PBE0@PBE predicts that TaNbO5 in Pmm2, #25 has a theoretical band gap of 4.56 eV. PBEsol predicts that ZnCdSi in Fmmm has a volume of 17.6 Å³/atom. HSEsol predicts that a 2D sheet of SbVSe4 (uniaxial ΔL/L0 = +0.8% along the in-plane direction orthogonal to a shortest lattice vector) has a net moment of 0.26 μB/atom. r2SCAN gives HfZr2N3 in P-3m1, #164 a density of states within about 0.2 eV of the Fermi level of 0.288 states/eV per atom. PBEsol predicts that Li2Ag3 in I4/mmm, #139 (biaxial ε∥ = +1.6%, (001) plane) has a lattice constant a of 3.263 Å, a lattice constant c of 14.68 Å, a density of 7.171 g/cm³, a mean distance to the nearest neighbour of 2.700 Å, a shortest distance from Li to its first shell of neighbours of 2.688 Å and a longest distance from Li to its first shell of neighbours of 3.263 Å. MACE-MPA-0 (machine-learned potential) gives ordered PtGe0.5Si0.5 in Pmc2_1, #26 a volume of 16.0 Å³/atom. AM05 predicts that KMgAs in P63mc has a volume of 33.1 Å³/atom. PBEsol gives a 2D sheet of HfSTe (in-plane εxx = εyy = -1%) (remark: without LO-TO splitting) a top optical phonon of 302 cm-1. PBE gives a 2D sheet of AuGaSSe (in the unit cell of InGaSSe) a density of states within about 0.2 eV of the Fermi level of 0.597 states/eV per atom. optB88-vdW predicts that TaP in Fm-3m, #225 has a bulk modulus of 181 GPa. As measured, TaP (I41md) has a bulk modulus of 225 GPa (synchrotron XRD in a diamond anvil cell). PBE gives ordered Sn0.1Ge0.7Si0.2 in R3m, #160 (biaxial ε∥ = +1%, (0001) plane) an energy relative to the unstrained cell of 1.833 meV/atom and a mean in-plane stress, positive in tension of 1.355 GPa. PW91 predicts that a sheet of Al2NCl has an electron affinity of 2.85 eV. PBEsol gives a sheet of AsSbSe2Te a theoretical band gap of 0.73 eV. PBEsol gives a 2D sheet of V2CO2 a theoretical band gap of 0.00 eV. PBEsol predicts that Si3GeSn2 in Imm2, #44 (+3% [010] uniaxial strain) has a longest distance from Si to its first shell of neighbours of 2.588 Å and a mean transverse strain of -0.892 %. LAK gives HfCoNi2Si4 in Pm, #6 (-2% [100] uniaxial strain) a density of states within about 0.2 eV of the Fermi level of 0.472 states/eV per atom.